* tetragonal MgBePb2As4 (No. 82): rSCAN average volume per atom 26 Å3/atom
* chalcopyrite beryllium silicon nitride, at p = 10 GPa: PET-OMat-S (machine-learned potential) average volume per atom 8 Å3/atom [experiment: BeSiN2 (Pna21) at ambient pressure: volume 8.36 Å³/atom (diffraction)]
* RbNaTa2O6 (Fm-3m): r2SCAN average volume per atom 13 Å3/atom
* La3Ga2 (I4/mmm): r2SCAN average volume per atom 28 Å3/atom
* orthorhombic BaZn (No. 63): PBEsol average volume per atom 33 Å3/atom
* tetragonal BaZnGa2Al (No. 119), uniaxial strain ε = -2% along [001]: r2SCAN average volume per atom 22 Å3/atom
* Cu2IrAg (P4/mmm): HSE06 average volume per atom 14 Å3/atom
* chalcopyrite silver aluminum sulfide (No. 122): PET-OMAD-S (machine-learned potential) average volume per atom 21 Å3/atom [experiment: volume 20.80 Å³/atom (diffraction)]